[rev-vdW-DF2] WO2 (Fm-3m): average volume per atom = 10 A^3/atom; vs experiment: WO2 (P21/c): volume = 11.09 Å³/atom (diffraction)
[LDA] CrNbO4 (I-4m2), +3% biaxial strain in the (001) plane: net magnetic moment μ = 0.5 μB per atom
[vdW-DF2] tetragonal Hf₂PbSrO₆ (No. 121) (remark: doubtful): harmonic average of the effective mass of holes over crystal directions = 2.012 m_e
[LDA] rhombohedral BiSbSe₂Te (No. 160): ΔEf = -0.3 eV per atom
[r2SCAN+rVV10] CdMnSe2 (I41/amd): net magnetic moment μ = 0.0 μB per atom
[PBEsol] rhombohedral CdSnS₂ (No. 166), on the lattice of PbCdS2 (remark: doubtful): orientationally averaged electronic relative permittivity εr,∞ = 15.93, direction-averaged n(0) = 3.992
[PBEsol] RuCoNi2Si8 (R3m), +2.25% shear strain between [1-100] and [0001]: mean NN distance = 2.308 Å, min. Ni–1NN distance = 2.302 Å, distance from Ni to its farthest first-shell neighbor = 2.391 Å
[PBE+D3(BJ)] In3GaSe4 (P3m1), +2% uniaxial strain along [11-20], other dimensions held: mean NN distance = 2.616 Å, min. Ga–1NN distance = 2.540 Å, distance from Ga to its farthest first-shell neighbor = 2.624 Å
[PET-OMat-S (machine-learned potential)] orthorhombic K₄Sb₂O₅ (No. 38), -3.6% uniaxial strain along [001]: average volume per atom = 21 A^3/atom
[PBEsol] SrHfCl2 (P-3m1): average volume per atom = 21 A^3/atom
[PBE] hexagonal GaIr₂As (No. 187): average volume per atom = 17 A^3/atom
[HSE06@PBE] trigonal Zn₂MgS₃ (No. 156): computed minimum direct band gap = 3.523 eV
[PBE] trigonal Al₃Ga₂ScN₆ (No. 156): density = 4.147 g/cc, mean NN distance = 1.936 Å, lattice parameter a = 3.217 Å, unit cell dimension c = 15.61 Å, mean distance between the scandium site and the 4 closest atoms = 2.052 Å
[MACE-MPA-0 (machine-learned potential)] cubic TaAlBa₂O₆ (No. 225), started as Fm-3m: polycrystalline P-wave velocity = 6.214 km/s, polycrystalline shear wave velocity = 3.560 km/s, elastic Debye temperature θD = 500.3 K
[PBE] tetragonal InMn₂Nd₂ (No. 127): lattice parameter a = 7.559 Å, unit cell dimension c = 4.159 Å
[r2SCAN+SOC] monoclinic W₂NbSiGe₅ (No. 8) (remark: doubtful: it includes the strain energy of another functional's geometry): ΔEf = 0.0 eV per atom
[HSE06@PBE] anti-CdCl2-type Cs₂O (No. 166): computed Eg = 2.3 eV; vs experiment: band gap = 2.0 eV (approximate)
[MACE-MPA-0 (machine-learned potential)] Zr6AlSiC4 (P-6m2): arithmetic mean of the Voigt and Reuss shear moduli = 114.8 GPa, Young's modulus E in the Hill approximation = 282.5 GPa, single-crystal elastic constant C11 = 324.5 GPa, single-crystal elastic constant C12 = 101.3 GPa, single-crystal elastic constant C13 = 100.6 GPa, single-crystal elastic constant C33 = 315.5 GPa
[PBEsol] Sn₂ZrHfSe₈, atomically thin sheet, +2.4% uniaxial strain in its plane, at right angles to a shortest lattice vector, other dimensions held (remark: doubtful): E_strained − E_unstrained = 3.939 meV atom⁻¹
[PBEsol] hexagonal AlGa₂N₃ (No. 186), +1.12% shear strain between [0001] and [11-20]: εs = 10
[rigid-ion Morse (force field)] orthorhombic SnGe₂SiO₈ (No. 47): minimum optical phonon frequency ω_min at the Γ point (imaginary modes negative) = 51.19 1/cm
[GW (G0W0 from PBE)] orthorhombic Sn₂PbBaO₆ (No. 38): computed minimum direct band gap = 2.389 eV
[PBE] hexagonal Ag₂Ba₂CSe (No. 187) (remark: doubtful: it includes the strain energy of another functional's geometry): ΔEf = -0.1 eV per atom
[PET-MAD-S 1.6 (machine-learned potential)] ScTaC2 (P63/mmc) (remark: without LO-TO splitting): highest optical phonon frequency at Γ = 659 1/cm